Computed values

Compound; Space group; System; experimental value; Method; Remark; Result
anatase titania; I4₁/amd; (110) plane strained biaxially by +0.5%; -; DFT-PBEsol; -; "energy difference ΔE with respect to the unstrained lattice 0.296 meV atom⁻¹; half-trace of the in-plane stress tensor (compression negative) 1.050 GPa"
trigonal elemental selenium; -; -; band gap 1.8 eV (grey (trigonal)); DFT (r2SCAN); -; calculated bandgap 1.11 eV
trigonal ordered In₀.₅Al₀.₅Sb; P3m1; biaxially strained by +1% in the (0001) plane, cell otherwise fixed; -; PET-OMAD-S+D3(BJ) (machine-learned potential); without LO-TO splitting; ω_max(Γ) 303 cm-1
cubic boron monoarsenide (BAs); F4̄3m; in the BP lattice; unstrained BAs (zinc blende, F-43m): highest zone-centre phonon 698 cm⁻¹ (single crystal, 294 K, Raman spectroscopy); DFT-PBEsol; without LO-TO splitting; ω_max(Γ) 819 cm-1
orthorhombic Co₃Rb₂S₄; Fmmm; -; -; SevenNet-0 (machine-learned potential); without LO-TO splitting; ω_max(Γ) 354 cm-1
trigonal SSe₃TaW; P3m1; under uniaxial strain of -4.5% in the [112̄0] direction, other dimensions fixed; -; PBE+D3(BJ); -; "average nearest-neighbor distance 2.501 Å; shortest Ta–neighbor distance in the first coordination shell 2.555 Å; largest Ta–ligand distance in the first coordination shell 2.579 Å"
orthorhombic Co₃Pd; Imm2; FM ordering; -; DFT-PBEsol; -; ΔE_f 0.08 eV per atom
Pb4SnSe5; I4/mmm; -3% biaxial strain in the (001) plane; -; DFT-PBEsol; -; atomic volume 26.5 Å3/atom
monoclinic ordered Hf₀.₅Zr₀.₅O₂; C2/m; -; -; HSEsol; -; calculated bandgap 5.72 eV
monoclinic magnesium metagermanate (MgGeO₃); Cm; -; MgGeO3 (C2/c): volume 10.88 Å³/atom (293 K, diffraction); rigid-ion Morse (force field); -; atomic volume 10.9 Å3/atom
triclinic MgO₁₀P₂W₂; P1; -; -; DFT-PBE; -; atomic volume 12.8 Å3/atom
WS2; -; sheet, +0.75% biaxial strain in its plane; -; GFN1-xTB (tight binding); -; lowest zone-center optical phonon frequency (negative if imaginary) 305.6 cm-1
rhombohedral molybdenum(IV) sulfide; -; (0001) plane strained biaxially by +0.75%; -; DFT (LDA); -; lowest zone-center optical phonon frequency (negative if imaginary) 292.8 cm-1
monoclinic ordered Zr₀.₅Ti₀.₅Se₂; P2/m; (100) plane strained biaxially by -1%; -; PBE+D3(BJ); -; "largest Se–ligand distance in the first coordination shell 2.657 Å; strain component in the direction normal to (100) 0.525 %"
orthorhombic ordered W₀.₇₅Mo₀.₂₅S₂; Imm2; (010) plane strained biaxially by +1.6%; -; MACE-MPA-0+D3(BJ) (machine-learned potential); -; "energy difference ΔE with respect to the unstrained lattice 8.934 meV atom⁻¹; half-trace of the in-plane stress tensor (compression negative) 4.803 GPa"
β1-NiZn; -; (001) plane strained biaxially by +2%; -; DFT-PBE; without LO-TO splitting; ω_max(Γ) 244 cm-1
Ca3CrMnO6; R-3c; -; -; DFT (r2SCAN); -; largest on-site spin moment 4.050 μB
hexagonal GaP₃Sc₂; P6̄m2; -; -; DFT (r2SCAN); -; atomic volume 18.6 Å3/atom
MgAgAs-type AuScSn; -; -; -; DFT-PBEsol; -; "shear modulus (VRH average) 45.42 GPa; isotropic Young's modulus in the Voigt–Reuss–Hill (VRH) scheme 118.2 GPa; elastic stiffness c11 144.8 GPa; elastic stiffness c12 75.90 GPa; elastic stiffness c44 54.63 GPa"
orthorhombic HfO₁₅Pb₅V₄; Pmm2; -; -; PBE+U; -; ΔE_f -2.28 eV per atom
Sb2TeSe; P3m1; +2% biaxial strain in the (0001) plane; -; PBE+D3(BJ); -; "energy difference ΔE with respect to the unstrained lattice 5.452 meV atom⁻¹; half-trace of the in-plane stress tensor (compression negative) 1.510 GPa"
cubic HfPtSn; F4̄3m; -; -; PBE0; -; calculated minimum direct energy gap 3.138 eV
monoclinic ordered NiGe₀.₂₅Si₀.₇₅; Pm; (001) plane strained biaxially by +2.4%; -; DFT-PBEsol; -; "electronic density of states near the Fermi level (within about 0.2 eV) 0.248 states/eV per atom; energy difference ΔE with respect to the unstrained lattice 11.13 meV atom⁻¹; half-trace of the in-plane stress tensor (compression negative) 6.119 GPa"
PbFCl-type BaFI; -; under uniaxial strain of -2.25% in the [110] direction, other dimensions fixed; -; HSEsol; -; calculated bandgap 4.90 eV